LDA predicts that cubic Ca₂AgSb (calcium silver antimonide) [Fm3̄m] (remark: without LO-TO splitting) has a highest zone-center phonon of 196 cm⁻¹.

MACE-MPA-0 (machine-learned potential) gives triclinic CdHg₅S₂Se₄ [P1] (remark: without LO-TO splitting) a highest zone-center phonon of 236 cm⁻¹.

r²SCAN+rVV10 gives trigonal ZrPbPtS₆ (zirconium lead platinum sulfide) [P3m1] (cell parameters taken from ZrSnPtS₆) (remark: without LO-TO splitting) a highest zone-center phonon of 353 cm⁻¹.

HSE06 predicts that CaMgPt2Al [I-4m2] (remark: without LO-TO splitting) has a highest zone-center phonon of 335 cm⁻¹.

GAM gives tetragonal Ru-Al compound RuAl₂ [I4/mmm] (-1.5% axial strain in the [110] direction) (remark: without LO-TO splitting) a highest zone-center phonon of 462 cm⁻¹.

r²SCAN+rVV10 gives 2H-molybdenum ditelluride [P6₃/mmc] (-0.5% axial strain in the [11̄00] direction) (remark: without LO-TO splitting) a highest zone-center phonon of 294 cm⁻¹. As measured, unstrained MoTe2 (P63/mmc) has a highest zone-centre phonon of 290 cm⁻¹ (micro-Raman).

r2SCAN gives SrCuO2 [P4/mmm] (on the lattice of CaCuO2) (remark: without LO-TO splitting) a highest zone-center phonon of 581 cm⁻¹. In experiments on unstrained SrCuO2 (Cmcm), the highest zone-centre phonon is 580 cm⁻¹ (single crystal, polarized far-infrared reflectivity fit).

PET-OMAD-S (machine-learned potential) predicts that triclinic Mg₄Sn₃GeP₈ [P1] (remark: without LO-TO splitting) has a highest zone-center phonon of 364 cm⁻¹.

PBEsol predicts that CrB-type calcium monosilicide (-3% axial strain in the [100] direction) (remark: without LO-TO splitting) has a highest zone-center phonon of 380 cm⁻¹. Experiment gives CaSi (Cmcm) a highest zone-centre phonon of 355.9 cm⁻¹ (film, micro-Raman at room temperature).

HSE06 predicts that rhombohedral ScGa₂AlO₆ (scandium gallium aluminum oxide) [R3̄] (remark: without LO-TO splitting) has a highest zone-center phonon of 709 cm⁻¹.

PBEsol predicts that rhombohedral RbScTe₂ (rubidium scandium telluride) [R3̄m] (-1% axial strain in the [11̄00] direction) (remark: without LO-TO splitting) has a highest zone-center phonon of 236 cm⁻¹.

PET-OMat-S+D3(BJ) (machine-learned potential) gives orthorhombic Rb₂Na₂MgZn₃As₄ [Fmm2] (at 3 GPa) (remark: without LO-TO splitting) a highest zone-center phonon of 317 cm⁻¹.

PBEsol gives tetragonal Co₂ZrGe₂ (cobalt zirconium germanide) [I4/mmm] ((110) plane strained biaxially by -1.6%) (remark: without LO-TO splitting) a highest zone-center phonon of 354 cm⁻¹.

r2SCAN gives trigonal HgZn₅S₄Se₂ [P3m1] (remark: without LO-TO splitting) a highest zone-center phonon of 335 cm⁻¹.

PET-OMat-S (machine-learned potential) gives cubic Nb-Ru-Ni-Al compound NbRuNiAl [F4̄3m] (remark: without LO-TO splitting) a highest zone-center phonon of 284 cm⁻¹.

r2SCAN gives chalcopyrite copper gallium diselenide [I4̄2d] (+1.6% strain along the [100] axis, no transverse cell relaxation) (remark: without LO-TO splitting) a highest zone-center phonon of 239 cm⁻¹. In experiments on unstrained CuGaSe2 (chalcopyrite, I-42d), the highest zone-centre phonon is 273 cm⁻¹ (single crystal, E mode, Raman).

PBEsol gives trigonal Ca-Sc-Au-Ga compound CaScAu₂Ga₂ [P3̄m1] (remark: without LO-TO splitting) a highest zone-center phonon of 222 cm⁻¹.

r2SCAN predicts that tetragonal CsNaHgTe₂ (cesium sodium mercury telluride) [I4̄m2] (remark: without LO-TO splitting) has a highest zone-center phonon of 197 cm⁻¹.

PBEsol gives monoclinic MgCu₂GeSeTe₃ [Cm] (remark: without LO-TO splitting) a highest zone-center phonon of 271 cm⁻¹.

HSE06 predicts that tetragonal W-Pt-In compound WPt₃In₂ [P4/mmm] (cell parameters taken from WNi₃In₂) (remark: without LO-TO splitting) has a highest zone-center phonon of 241 cm⁻¹.

r²SCAN+rVV10 predicts that hexagonal TaTe₂ (tantalum ditelluride) [P6₃/mmc] (cell parameters taken from VTe₂) (remark: without LO-TO splitting) has a highest zone-center phonon of 226 cm⁻¹.

HSE06 predicts that rhombohedral Y₂Sc₂AlN₅ (yttrium scandium aluminum nitride) [R3m] (+2% axial strain in the [11̄00] direction) (remark: without LO-TO splitting) has a highest zone-center phonon of 681 cm⁻¹.

Stillinger-Weber (force field) predicts that trigonal Cd₆SSeTe₄ [P3m1] (remark: without LO-TO splitting) has a highest zone-center phonon of 335 cm⁻¹.

PBEsol predicts that rhombohedral Rb₂K₂BeAsP [R3m] (-3% axial strain in the [112̄0] direction) (remark: without LO-TO splitting) has a highest zone-center phonon of 824 cm⁻¹.